We ran DD-RSH-CAM on YNbS4 in C2/c and found that its calculated direct band gap is 1.184 eV.
When Ag2ZnO4 in I41/a is calculated with evGW@r2SCAN, the calculated direct band gap is 2.272 eV.
When Y2BiSbTe6 in Pm is calculated with hybrid DFT (HSE06), the calculated direct band gap is 1.005 eV.
When BaReN3 in Cmcm is calculated with DFT-PBEsol, the compression modulus is 93 GPa.
We ran OFR2 on LuTi2AlGa3 in Fmm2 and found that its near-Fermi-level density of states (DOS, window half-width ≈ 0.4 eV) is 0.774 states/eV per atom and its E_mix (ref. LuTi2Ga4 and LuTi2Al4, both I4/mmm) is -2.088 meV atom⁻¹.
When half-Heusler VNiSb (at 2.5 GPa) is calculated with hybrid DFT (HSE06), the net magnetic moment μ is 0.69 μ_B/atom.
When Ba6SrCa2Zn3 in Cmm2 (+1.5% biaxial strain in the (001) plane) is calculated with r2SCAN+rVV10, the near-Fermi-level density of states (DOS, window half-width ≈ 0.4 eV) is 1.125 states/eV per atom and the ⟨σ_∥⟩ (tension positive) is 0.448 GPa.
We ran DFT (r2SCAN) on In5GaAs6 in P31m and found that its highest zone-center phonon frequency of the computed cell is 240.7 cm^-1 and its E_mix (ref. InAs and GaAs, both P63mc) is 6.308 meV atom⁻¹.
We ran DFT-PBEsol on La2HfN in Immm (remark: without LO-TO splitting) and found that its highest Γ-point phonon frequency is 483 cm^-1.
When Ga3P2Sb in Cm is calculated with hybrid DFT (HSE06), the calculated VBM–CBM gap is 0.63 eV. In experiments on Ga3P2Sb (alloy, F-43m), the band gap is 1.7 eV (film, spectroscopic ellipsometry).
When Zr3NbCN3 in Amm2 is calculated with PET-MAD-S 1.6 (machine-learned potential), the atomic volume is 12.0 Å3/atom.
We ran LDA+U on CoNiTe2O2 in P4mm (+2.4% biaxial strain in the (001) plane) and found that its net magnetic moment μ is 0.71 μ_B/atom.